DFT results

Measurements on ThOSe (P4/nmm) find a band gap of 1.65 eV (single crystal, single-crystal optical absorption).
Q: What does r2SCAN0 give for thorium oxide selenide (No. 129)?
A: The calculated minimum vertical gap between the valence and conduction bands is 2.56 eV.

In the lab, Cs2ZnGe3Te8 (P212121) shows a band gap of 1.07 eV (orthorhombic).
Q: What does r2SCANh give for Cs2ZnGe3Te8 (No. 19)?
A: The calculated minimum vertical gap between the valence and conduction bands is 1.31 eV.

Task: estimate the AM05 result for CsSbSe2 (No. 14).
Answer: calculated minimum vertical gap between the valence and conduction bands 1.39 eV

Measurements on TeO2 (P41212) find a smallest direct gap of 3.79 eV (alpha-TeO2 (paratellurite), powder, diffuse reflectance spectroscopy).
Task: estimate the QSGW result for α-tellurium(IV) oxide (No. 92) (at the r²SCAN equilibrium geometry).
Answer: calculated minimum vertical gap between the valence and conduction bands 5.63 eV

Task: estimate the DD-RSH-CAM result for boron subphosphide (No. 166) (at the r²SCAN equilibrium geometry).
Answer: calculated minimum vertical gap between the valence and conduction bands 3.62 eV

Q: What does optB86b-vdW give for beta-iron(II) sulphate?
A: The calculated minimum vertical gap between the valence and conduction bands is 0.22 eV.

Q: What does r2SCAN0 give for TiBr4 (Pa-3)?
A: The calculated minimum vertical gap between the valence and conduction bands is 4.99 eV.

Task: estimate the SCAN result for Ba6Al4(B6O13)(B6O14)(BO3)2 (No. 2).
Answer: calculated minimum vertical gap between the valence and conduction bands 5.08 eV

When AgAlTe2 (I-42d) is measured, the band gap is 2.27 eV (300 K, room-temperature measurement quoted from Tell et al.).
Q: What does HSE06+D3 give for chalcopyrite silver aluminum ditelluride?
A: The calculated minimum vertical gap between the valence and conduction bands is 2.31 eV.

Q: What does r2SCAN meta-GGA give for ZnB12O14(OH)10 (P21/c)?
A: The calculated minimum vertical gap between the valence and conduction bands is 6.50 eV.

Task: estimate the HSE06 hybrid DFT result for BaLa2ZnO5 (No. 140).
Answer: calculated minimum vertical gap between the valence and conduction bands 4.94 eV

Task: estimate the r2SCAN0 result for BaCoF4 (No. 36).
Answer: calculated minimum vertical gap between the valence and conduction bands 6.78 eV